Calculated properties

1. SnMgO₃ (P2₁/m): PET-OMat-S (machine-learned potential) lowest optical phonon at the zone centre (negative if imaginary) 88.58 cm⁻¹
2. BiTeS2 (C2): GW (G0W0 from PBEsol) calculated smallest direct gap 1.119 eV
3. NbAlBa₂O₆ (Fm-3m): DFT-PBEsol (remark: without LO-TO splitting) highest zone-center phonon frequency 760 cm⁻¹
4. MoSe3 (P21/c): HISS density of states within about 0.4 eV of the Fermi level 0.250 states/eV per atom
5. ZnPd₂Au (I4/mmm): HSEsol calculated band gap 0.00 eV
6. CdMgTe₂ (P-4m2), 1 GPa: DFT (r2SCAN) change in volume -2.378 %
7. AlIn₂P₃ (P-3m1), biaxially strained by -3% in the (0001) plane: DFT-PBEsol density of states within about 0.2 eV of the Fermi level 0.483 states/eV per atom, Drude plasma energy (mean over directions) 5.708 eV, Drude plasma energy (in the basal plane) 5.803 eV, Drude plasma energy (along c) 5.515 eV, resistivity times mean free path, ρλ (mean over directions) 11.30 10⁻¹⁶ Ω m², resistivity times mean free path, ρλ (in the basal plane) 10.61 10⁻¹⁶ Ω m²
8. A15 V₃Si (Pm-3n), ε_[110] = -1%, uniaxial: r2SCAN+D3(BJ)-ATM volume 12.6 Å³ per atom [experimental value: unstrained V3Si (Pm-3n): volume = 13.15 Å³/atom (diffraction)]
9. CuSiSO2 (Pmc21): HSE06+D3(BJ) (remark: doubtful) calculated band gap 0.65 eV
10. La₄S₂TeSeH₄ (C2/m): r2SCAN+D3(BJ) hole mass (harmonic mean over directions) 0.758 m_e
11. TaScN₂O (Fmm2): hybrid DFT (HSE06) formation energy -1.85 eV per atom
12. RuNiMgGa (F-43m): rVV10 volume 13.9 Å³ per atom
13. HgCd₄Te₅ (R3m), 8 GPa: Stillinger-Weber (force field) volume 29.1 Å³ per atom
14. FeN₂ (Pnnm): DFT-PBEsol net magnetic moment 0.02 μB per atom
15. In₃CuY (I4mm): hybrid DFT (HSE06) calculated band gap 0.00 eV
16. Heusler SnCo₂Mn: HSEsol density of states within about 0.2 eV of the Fermi level 0.634 states/eV per atom, spin polarisation near the Fermi level -56.59 %, largest spin moment on one atom 3.866 μB [experimental value: ordered moment = 3.6 μB (L2_1, for Mn)]
17. VTaCaO₆ (Cm): B3PW91 calculated band gap 4.18 eV
18. HgRbCsTe (F-43m): TASK mean electron effective mass 0.42 electron masses
19. ZrHfP₂S₂ (Imm2), constrained to the HfZrAs₂S₂ lattice: hybrid DFT (HSE06) calculated band gap 0.00 eV
20. MgGa2 (P6/mmm): hybrid DFT (HSE06) (remark: doubtful) mean Fermi velocity 15.49 10⁵ m/s
21. TlPN₂ (Fd-3m): DFT-PBEsol (remark: without LO-TO splitting) highest zone-center phonon frequency 1273 cm⁻¹
22. W (Pm-3n), (001) biaxial strain, ε_∥ = +1.5%, ε_⊥ = 0: GFN1-xTB (tight binding) lowest optical phonon at the zone centre (negative if imaginary) 28.78 cm⁻¹
23. AlGa₂Sb₃ (I-4m2), ε_[100] = +2.4%, uniaxial: DFT-PBEsol lowest optical phonon at the zone centre (negative if imaginary) 49.52 cm⁻¹, mean lattice thermal conductivity at 300 K 29.22 W/(m K), lattice thermal conductivity across the c axis at 300 K 30.58 W/(m K), mean lattice thermal conductivity at 300 K with a single isotope of each element 29.81 W/(m K)
24. Bi₂Te₂Se (C2/m): GFN1-xTB (tight binding) volume 28.4 Å³ per atom